Calculated properties

Compound, Space group, Method, Cell volume per atom [Å^3/atom], measured
BaRuGa3, I4mm, GGA-PBEsol, 22, -
NbSn3S2Se6, P3m1, r2SCAN+D3(BJ)+SOC, 24, -
Al4NP2Sb, P3m1, GGA-PBEsol, 20, -
calcium peroxide (CaO2), Pna21, vdW-DF-cx, 12, -
V2Ni2PtPd, Pmm2, GGA-PBEsol, 13, -
B1 lead telluride, -, N12, 34, volume 33.60 Å³/atom (diffraction)
Cs2HOCl, P21/m, MACE-MPA-0 (machine-learned potential), 30, -
TiPt2Ni, I-4m2, r²SCAN, 14, -